1. PtNa2H4 [No. 139]: G₀W₀@r2SCAN lowest direct Eg^QP (G0W0 from r2SCAN) 4.48 eV, difference between the direct and fundamental band gaps (G0W0 from r2SCAN) 0.02 eV
2. Nb2InBaO6 [No. 225]: r2SCAN meta-GGA vF (rms) 6.19 10⁵ m/s
3. rutile germanium dioxide [No. 136]: HSE06 hybrid DFT calculated direct band gap 3.82 eV, calculated band gap with SOC 3.82 eV; vs experiment: band gap 4.68 eV (rutile, 10 K, optical absorption), band gap 4.6 eV (rutile)
4. BaMg3Zn2 [P6/mmm], (10-11) surface: r2SCAN meta-GGA work function Φ 3.43 eV
5. RuSn3S4 [No. 186]: r2SCAN meta-GGA density ρ 4.77 g cm⁻³, E_coh 3.98 eV/atom
6. Bi2Pb12Se15 [No. 63]: r2SCAN+rVV10 total magnetic moment per atom 0.00 Bohr magnetons per atom
7. Tl5SrTiNbSe8 [P21212]: r2SCAN+rVV10 K0 28 GPa
8. AuCu3-type In3Y [No. 221], gap: HSE06, wavelength: 365, period: 100, width: 30, height: 150: an index that was given by hand (remark: with an index that was given by hand) extinction ratio of the wire grid at 365 nm 41.7 dB, wire grid polarizer transmission (365 nm) 62 %, Re(ñ) of the film at 365 nm 3.47, imaginary refractive index k of the film at 365 nm 2.45
9. Be2ScC2 [No. 164], spin-orbit: if heavy: r2SCAN meta-GGA r2SCAN resistivity of a square wire of width 8 nm at 300 K, including any spin-orbit correction 22.0 uOhm cm
10. Nb3TiAg8Sr3O13 [No. 85]: r2SCAN+rVV10 total magnetic moment per atom 0.00 Bohr magnetons per atom
11. HfSe [No. 187]: r2SCAN meta-GGA average volume per atom 19.3 Å³/atom
12. TlCuZn2As2S6 [I-42m], (101) surface: r2SCAN meta-GGA (remark: perhaps lowered by a distortion) E_surf 0.40 J m⁻²
13. CaCdS2 [R-3m]: HSE06 hybrid DFT calculated band gap Eg 3.46 eV
14. BeZnSe2 [No. 122]: QSGW with the vertex vertex-corrected QSGW band gap 4.32 eV, vertex-corrected QSGW direct band gap 4.32 eV
15. ThPt2Se4 [No. 88]: Meep, on r2SCAN with the gap of HSE06 extinction ratio of the wire grid at 248 nm 48.1 dB, wire grid polarizer transmission (248 nm) 40 %
16. HfSe5 [No. 63], start: r²SCAN: G0W0's levels and their symmetry (from r2SCAN, with HSE06's spin-orbit coupling) classification margin from one-shot GW 0.13 eV